DFT results

Formula	Symmetry	Theory	Remark	Result	experiment
Li<sub>2</sub>GeO<sub>3</sub>	Cmc2<sub>1</sub>	revPBE+D3	-	optical dielectric constant 3.04	-
hauerite (MnS<sub>2</sub>)	Pa-3	vdW-DF2	in its own antiferromagnetic order	magnetization M 0.00 Bohr magnetons per atom	-
γ-CuBr	-	DFT-r2SCAN	-	top Γ-point phonon frequency ν<sub>max</sub> with the long-range dipole-dipole (LO-TO) correction 158 cm^-1; long-wavelength LO phonon frequency ω<sub>LO</sub> 158 cm^-1	zone-centre LO phonon = 169 cm⁻¹ (from spacing of broad-band emission structure, low temperature, luminescence phonon structure)
MnCu<sub>6</sub>La<sub>4</sub>S<sub>10</sub>	P-1	r²SCANh	-	spin magnetic moment of Mn 4.42 Bohr magnetons	-
pyrochlore Hf<sub>2</sub>La<sub>2</sub>O<sub>7</sub>	-	HSE06+D3	-	top Γ-point phonon frequency ν<sub>max</sub> with the long-range dipole-dipole (LO-TO) correction 781 cm^-1	-
calcite-type MgCO<sub>3</sub>	-	B3LYP	-	lattice constant a 4.657 Å; cell parameter along the c axis 15.174 Å	a = 4.633, c = 15.016 Å (magnesite, synthetic)
diopside (MgCaSi<sub>2</sub>O<sub>6</sub>)	-	DFT (LDA)	-	C33 277 GPa; C44 80.6 GPa; C66 80.2 GPa	-
LaOBr	P4/nmm	DFT-r2SCAN	-	calculated E<sub>g</sub>^dir 4.30 eV	band gap = 5.35 eV (powder, diffuse reflectance)